| Compound | Symmetry | System | Functional | Result | measured |
|---|---|---|---|---|---|
| tetragonal CsRbBr2 | P4/mmm | - | PET-OMAD-S (machine-learned potential) | bulk modulus B 12 GPa | - |
| fcc Ir | Fm-3m | -1.5% biaxial strain in the (001) plane | PBEsol | calculated electronic band gap 0.0 eV | unstrained Ir (Fm-3m): band gap = 0 eV (a metal, no gap) |
| rock-salt SrS | Fm-3m | at 3 GPa | GW (G0W0 from PBE) | calculated direct gap Eg,dir 4.428 eV | SrS (NaCl structure, Fm-3m) at ambient pressure: smallest direct gap = 4.83 eV (2 K, at X) |
| orthorhombic InGaBN3 | Imm2 | - | PBEsol | vL (polycrystal) 7.355 km s⁻¹; transverse acoustic velocity vT in polycrystalline form 4.005 km s⁻¹; Debye temperature from elastic wave velocities 608.8 K | - |